DFT results

When huanzalaite (magnesium tungstate) is calculated with B3LYP, the calculated bandgap energy is 5.2 eV. Experimentally, it has a band gap of 4.06 eV (wolframite, monoclinic). When orthorhombic iodine is calculated with optB88-vdW, the calculated bandgap energy is 0.8 eV. Experiment gives it a band gap of 1.3 eV. We ran HSE06 with spin-orbit coupling on CaZn$_{2}$N$_{2}$ (space group P-3m1) (with r2SCAN cell and atomic positions) and found that its calculated bandgap energy is 1.9 eV. Experiment gives it a band gap of 1.8 eV (trigonal P-3m1, powder, 300 K, diffuse reflectance). We ran HISS on IrSb3 (space group Im-3) (on the r2SCAN structure) and found that its calculated bandgap energy is 1.0 eV. We ran PBE0 on alpha-CoI2 (space group P-3m1) and found that its calculated bandgap energy is 3.5 eV. We ran DFT-HSE06 on Y-124 (space group Cmmm) and found that its calculated bandgap energy is 1.1 eV. We ran r2SCAN's gap plus its shift to 300 K, by r2SCAN's harmonic phonons, and in part a learned potential's expansion of a structure that it relaxed and DFT didn't on LiH (space group Fm-3m) (on the r2SCAN structure) and found that its calculated bandgap energy is 3.2 eV. When CsYCdSe3 (space group Cmcm) (on the r2SCAN+rVV10 structure) is calculated with LC-ωPBE, the calculated bandgap energy is 7.8 eV. When it is measured, the optical gap is 2.54 eV (for light along the 11.1 Å axis, at an unstated temperature, by optical absorption, on a single crystal). We ran G₀W₀@HSE06 on marcasite-type RuP2 (space group Pnnm) (on the r2SCAN structure) and found that its calculated bandgap energy is 1.1 eV. In experiments on it, the band gap is 0.8 eV (298 K, handbook value). When KAsSe$_{2}$ (space group Cc) is calculated with optB88-vdW, the calculated bandgap energy is 1.4 eV. We ran PBE0 on IrSe2 (space group Pnma) (on the r2SCAN structure) and found that its calculated bandgap energy is 1.3 eV. In the lab, it shows an optical gap of 1.0 eV (orthorhombic, polycrystal, p-type, approximate value). When LiInS2 (space group Pna21) (on the r2SCAN structure) is calculated with QSGW with the vertex, the calculated bandgap energy is 4.1 eV. In the lab, it shows a band gap of 3.56 eV (298 K). When Li$_{2}$SO$_{4}$·H$_{2}$O (space group P2$_{1}$) is calculated with DFT-PBE, the calculated bandgap energy is 5.6 eV. When Cs$_{2}$AgVS$_{4}$ (space group Fddd) (geometry optimized at the r²SCAN+rVV10 level) is calculated with PBE0, the calculated bandgap energy is 3.1 eV. We ran r2SCANh on CdSb-type zinc monoantimonide and found that its calculated bandgap energy is 0.8 eV. Experiment gives it a band gap of 0.53 eV (orthorhombic Pbca). We ran DFT-HSE06 on zinc-blende GaAs (space group F-43m) and found that its calculated bandgap energy is 1.3 eV. As measured, GaAs (F-43m) has a band gap of 1.4 eV (zincblende).